Crystal, Symmetry, Method, Remark, Result, measured
BaAu2GeSe2S2, C2, r²SCAN+rVV10, -, nearest-neighbour Ge–S distance 2.25 angstrom; nearest-neighbour Au–S distance 2.32 angstrom; nearest-neighbour Ge–Se distance 2.37 angstrom; nearest-neighbour Ba–S distance 3.30 angstrom, -
cotunnite-type BaBrCl, -, HSE06 hybrid DFT, -, calculated energy gap 5.97 eV, -
NiO, Fm-3m, GW (G₀W₀@r²SCAN), -, calculated smallest direct gap 4.00 eV; calculated E_gap with SO coupling 3.65 eV; QP weight at the VBM 0.65; spectral weight of the quasiparticle peak at the CBM 0.79, "band gap 4.0 eV (NaCl type, approximate experimental value); NiO (R-3m): band gap 3.5 eV (4 K, optical reflectivity)"
HfCuGa, P-6m2, r2SCAN meta-GGA, -, imaginary part of the dielectric constant due to interband transitions at 0.5 eV 14; imaginary part of the dielectric constant due to interband transitions at 0.75 eV 39; imaginary part of the dielectric constant due to interband transitions at 1 eV 21; imaginary part of the dielectric constant due to interband transitions at 1.25 eV 27; imaginary part of the dielectric constant due to interband transitions at 1.5 eV 38; imaginary part of the dielectric constant due to interband transitions at 2 eV 18, -
orthorhombic Sc2TeS2, Immm, r²SCAN+rVV10, -, mean Bader basin volume V_Bader of Sc 10.6 Å³; mean Bader basin volume V_Bader of Te 44.8 Å³; mean Bader basin volume V_Bader of S 29.1 Å³, -
tetragonal AuGeP2, I-42d, r2SCAN meta-GGA, -, reflectivity at 450 nm 32 %; reflectivity at 550 nm 33 %; reflectivity at 633 nm 34 %; reflectivity at 650 nm 36 %, -
rhombohedral Sr4Th3UN8, R-3m, r2SCAN meta-GGA, -, electronic density of states N(E_F) with SO coupling 0.32 per eV per atom, -
rhombohedral Y2MgCo9, R3m, r2SCAN meta-GGA, -, formation energy -0.07 eV per atom, -
tetragonal LaMgPH2, P4mm, r2SCAN meta-GGA, -, mean atomic volume 17.4 A^3/atom, -
rhombohedral PdV4Te8, R-3m, r²SCAN+rVV10, -, electronic density of states N(E_F) with SO coupling 0.68 per eV per atom, -
rhombohedral Rb3Ce3ZrSe8, R-3m, r²SCAN+rVV10, -, mean Bader basin volume V_Bader of Rb 29.0 Å³; mean Bader basin volume V_Bader of Ce 21.5 Å³; mean Bader basin volume V_Bader of Zr 13.9 Å³; mean Bader basin volume V_Bader of Se 39.4 Å³, -
monoclinic FeCr(PO4)2, P21/m, r²SCAN+U, -, K/G 1.24; longitudinal wave velocity 6.51 km/s; transverse sound velocity 4.06 km/s; average elastic wave velocity v_m 4.47 km/s; θ_D 598 K; κ_min 1.6 W/(m K), -
hexagonal SrCu6Si4, P-6m2, r2SCAN meta-GGA, -, formation energy -0.12 eV per atom, -
monoclinic Ca2GaNbO6, C2/m, r2SCAN meta-GGA, -, mean atomic volume 11.5 A^3/atom, -
orthorhombic Mo2RhPt, Pmm2, r2SCAN meta-GGA, -, CIE 1976 lightness 82; CIE 1976 a* coordinate 0.00; b* (CIELAB color) -2; CIELAB chroma C* 2, -
InMoO4, C2/c, r²SCAN+U, -, average In Bader charge 2.05 e; average Mo Bader charge 2.62 e; average O Bader charge -1.17 e, -
YZrRuIr, P4mm, r2SCAN meta-GGA, -, dip position in the reflection spectrum 470 nm; reflectance at the dip 40 %, -
La2Mg4PdCu, Amm2, r2SCAN meta-GGA, -, nearest-neighbour Mg–Cu distance 2.78 angstrom; nearest-neighbour Mg–Pd distance 2.83 angstrom; nearest-neighbour La–Pd distance 2.90 angstrom; nearest-neighbour La–Cu distance 2.97 angstrom, -
Sr2ZnSe3, Pnma, r²SCAN+rVV10, -, nearest-neighbour Zn–Se distance 2.43 angstrom; nearest-neighbour Sr–Se distance 3.05 angstrom, -
Mg3ZrIr4, P4/mmm, r2SCAN meta-GGA, -, shear modulus 87.5 GPa; elastic modulus 225 GPa; Poisson's coefficient ν 0.28; calculated density 12.5 g/cc; bulk modulus 173 GPa; universal anisotropy factor A_U 0.19, -
monoclinic ordered Sr2.5Ca2.5Mg, C2/m, r2SCAN meta-GGA, -, C44 14.0 GPa; C55 13.8 GPa; C66 7.2 GPa; C15 1.8 GPa; C25 0.2 GPa; C35 0.5 GPa, -
monoclinic NaLiV2O6, C2/c, HSE06 hybrid DFT, -, calculated smallest direct gap 4.79 eV; calculated E_gap with SO coupling 4.72 eV, -
SrMnAuP, P4/nmm, r2SCAN meta-GGA, -, magnetic moment 0.00 μB per atom, -
orthorhombic AcO(NO3), Pmmn, HSE06 hybrid DFT, -, calculated smallest direct gap 4.05 eV; calculated E_gap with SO coupling 3.99 eV; calculated smallest same-k valence-to-conduction gap with SOC 4.02 eV, -
Ca2HfNbAs4, P2/m, r2SCAN meta-GGA, "metallic, and in good metals electrons carry most of the heat", K/G 1.53; longitudinal wave velocity 5.03 km/s; transverse sound velocity 2.97 km/s; average elastic wave velocity v_m 3.29 km/s; θ_D 350 K; κ_min 0.78 W/(m K), -
orthorhombic In2CrSbO8, Cmmm, r²SCAN + spin-orbit coupling, -, Cr orbital magnetic moment (spin quantization axis along b) -0.011 μB; m_orb(Cr) for M ∥ c -0.016 μB, -
tetragonal Sc4PtZn3, P4/mmm, r2SCAN meta-GGA, -, imaginary part of the dielectric constant due to interband transitions at 0.5 eV 26; imaginary part of the dielectric constant due to interband transitions at 0.75 eV 9.3; imaginary part of the dielectric constant due to interband transitions at 1 eV 17; imaginary part of the dielectric constant due to interband transitions at 1.25 eV 21; imaginary part of the dielectric constant due to interband transitions at 1.5 eV 17; imaginary part of the dielectric constant due to interband transitions at 2 eV 13, -
Nb4NiGa, P4/mcc, r2SCAN meta-GGA, -, mean Bader basin volume V_Bader of Nb 16.7 Å³; mean Bader basin volume V_Bader of Ni 14.6 Å³; mean Bader basin volume V_Bader of Ga 16.9 Å³, -
Ca3CuNi2(PO4)4, C2/c, r²SCAN+U, -, nearest-neighbour P–O distance 1.51 angstrom; nearest-neighbour Cu–O distance 1.94 angstrom; nearest-neighbour Ni–O distance 1.98 angstrom; nearest-neighbour Ca–O distance 2.28 angstrom, -
cubic Sr3CaNi, Pm-3m, r2SCAN meta-GGA, -, mean atomic volume 41.8 A^3/atom, -
monoclinic Ag5TeSe6, C2/m, r2SCAN meta-GGA, -, calculated density 7.23 g/cc, -
Cs3RbH4, I4/mmm, r²SCAN+rVV10, -, energy offset between the first and second valence bands 0.05 eV, -